Simulation summary

| compound | symmetry | case | method | remark | theoretical band gap [eV] | lab value |
|---|---|---|---|---|---|---|
| Zn4S3Se | P3m1 | - | GW (G0W0 from PBEsol) | - | 2.7 | - |
| AlB5N6 | #156 | - | GFN1-xTB (tight binding) | - | 0.8 | - |
| NaHZr2O5 | #8 | on the lattice of NaHTi2O5 | r2SCAN | - | 2.5 | - |
| Sn2Si4CGe5 | #1 | +4.5% shear strain between [001] and [010] | PBE | doubtful: it relaxed to a cell whose proportions differ from the given one's by over 8% | 0.0 | - |
| Pb3Sn3C4Ge2 | #156 | at 4.5 GPa | rev-vdW-DF2 | - | 0.0 | - |
| WSSe | - | sheet | HSE06@PBE | - | 2.2 | - |
| NaLiClBr | #160 | -1.5% biaxial strain in the (0001) plane | PBE | - | 4.5 | - |
| Ta3GeSi5 | #8 | on the lattice of W3GeSi5 | PBE | - | 0.0 | - |
| galena (PbS) | - | - | rSCAN | - | 0.6 | band gap 0.41 eV (bulk) |
| 2H-WSe2 | - | at 1.5 GPa | GW (G0W0 from PBE) | - | 1.1 | WSe2 (2H, P63/mmc) at ambient pressure: band gap 1.2 eV (bulk, indirect) |
| defect chalcopyrite Al2HgS4 | - | - | SCAN | - | 2.4 | - |
| SiSe2 | #152 | - | PBE0 | - | 3.0 | SiSe2 (phase not stated): band gap 2.4 eV |
| wadsleyite (Mg2SiO4) | - | +1% uniaxial strain along [001], other dimensions held | PBEsol | - | 4.5 | unstrained Mg2SiO4 (Pnma): optical gap 8.4 eV (optical absorption and reflectivity) |
| AlGaO3 | #161 | at 10 GPa | WC | - | 4.0 | AlGaO3 (alloy, R-3c): band gap 6.45 eV (film, XPS energy-loss onset) |
| NiCuAgPt | #47 | - | WC | - | 0.0 | - |
| MnBaSb2 | #139 | +1.5% uniaxial strain along [110] | PBE | - | 0.0 | - |